DFT results

We ran r²SCAN on hcp Hf and found that its volume is 22 Å³ per atom. In experiments on it, the volume is 22.35 Å³/atom (diffraction).